First-principles data

## Cd1 S1 Se1 Zn1 (P3m1), -3% biaxial strain in the (0001) plane
GGA-PBEsol results
strain normal to the (0001) plane: 2.170 %

## La3 N3 O4 Sn2 (Immm)
PW91 results
calculated band gap: 1.13 eV

## cubic perovskite SrNbO3 (Pm-3m), -0.5% biaxial strain in the (001) plane
GGA-PBE results
density: 5.702 g/cm³
mean distance to the nearest neighbour: 2.191 Å
shortest distance from Sr to its first shell of neighbours: 2.858 Å
longest distance from Sr to its first shell of neighbours: 2.870 Å
strain normal to the (001) plane: 0.322 %

## Cu1 Ti1 (P-6m2), at 7.5 GPa
PET-OMat-S (machine-learned potential) results
volume: 13.5 Å³ per atom
observed: Cu1 Ti1 (P4/mmm) at ambient pressure: volume 14.08 Å³/atom (diffraction)

## C8 Si7 Sn1 (P3m1)
GGA-PBE results
remark: without LO-TO splitting
top optical phonon: 926 cm⁻¹

## Ge1 O2 Sn1 (Imma)
SCAN results
remark: doubtful
hole mass (harmonic mean over directions): 1.413 m_e

## Al2 N1 P1 (R3m), -0.75% biaxial strain in the (0001) plane
PET-MAD-S 1.6 (machine-learned potential) results
volume: 14.7 Å³ per atom

## Ta3Al3C5 (P63/mmc), -0.5% uniaxial strain along [1-100]
GGA-PBEsol results
density of states within about 0.4 eV of the Fermi level: 0.257 states/eV per atom
energy relative to the unstrained cell: 0.393 meV/atom
uniaxial stress, positive in tension: -1.823 GPa

## Br3 La3 Mn1 (Pm-3m), spins ferromagnetic
GGA-PBE results
lattice constant a: 6.089 Å
density: 5.232 g/cm³
mean distance to the nearest neighbour: 3.045 Å

## cubic GeTe (Fm-3m)
rev-vdW-DF2 results
volume: 26.8 Å³ per atom
observed: volume 27.16 Å³/atom (diffraction)

## P1 Te2 V2, atomically thin sheet
r²SCAN results
energy of formation: -0.53 eV per atom

## Ta1 W1 (I4_1/amd)
PET-OMat-S (machine-learned potential) results
energy of formation: -0.06 eV per atom

## Y4AgHg2In (R-3m)
GGA-PBEsol results
elastic constant C33: 122.8 GPa
elastic constant C44: 24.99 GPa
Poisson's ratio (Hill average): 0.331
longitudinal speed of sound in a polycrystal: 3.605 km/s
transverse speed of sound in a polycrystal: 1.810 km/s
elastic Debye temperature: 208.1 K

## Bi2 Pb1 Te4 (I-4m2)
GGA-PBEsol results
energy of formation: -0.11 eV per atom
observed: Bi2 Pb1 Te4 (R-3m): formation enthalpy -168.5 kJ/mol (298 K)

## rock-salt HfN
PBE+SOC results
elastic constant C44: 117.2 GPa
Poisson's ratio (Hill average): 0.255
longitudinal speed of sound in a polycrystal: 5.885 km/s
transverse speed of sound in a polycrystal: 3.375 km/s
elastic Debye temperature: 491.1 K
observed: C44 150 GPa (rock salt), Poisson's ratio 0.25 (cubic), Debye temperature 421 K (calorimetric)

## wurtzite GaAs (P63mc), +1.5% biaxial strain in the (0001) plane
GFN1-xTB (tight binding) results
lowest optical phonon at the zone centre (negative if imaginary): 48.00 cm⁻¹

## As1 B3 P2 (I-4m2), +1% uniaxial strain along [100]
r²SCAN results
lattice constant c: 13.83 Å
density: 3.781 g/cm³
mean distance to the nearest neighbour: 1.990 Å
shortest distance from As to its first shell of neighbours: 2.044 Å
longest distance from As to its first shell of neighbours: 2.053 Å
mean transverse strain: -0.112 %

## As4 In5 P1 (Cm), -4.5% biaxial strain in the (001) plane, other dimensions held
r²SCAN results
calculated band gap: 0.63 eV

## ZrSiC2 (R3m), at 2.5 GPa
GGA-PBEsol results
change in volume: -1.455 %

## Al1 As4 Ga6 N3 (R3m)
PET-OMat-S (machine-learned potential) results
remark: without LO-TO splitting
top optical phonon: 591 cm⁻¹

## L10 FeNi, -3% uniaxial strain along [110], other dimensions held
PET-OMat-S (machine-learned potential) results
remark: without LO-TO splitting
top optical phonon: 300 cm⁻¹

## Cr1 Ga1 Mn4 O7 (P6_3/mmc)
PBE+U results
volume: 12.7 Å³ per atom

## As2 Ga3 In1 Sb2 (P3m1)
PW91 results
volume: 28.4 Å³ per atom

## Cs1 Cu1 Gd2 S4 (Cmcm)
PBE+U results
net moment: 0.00 μB per atom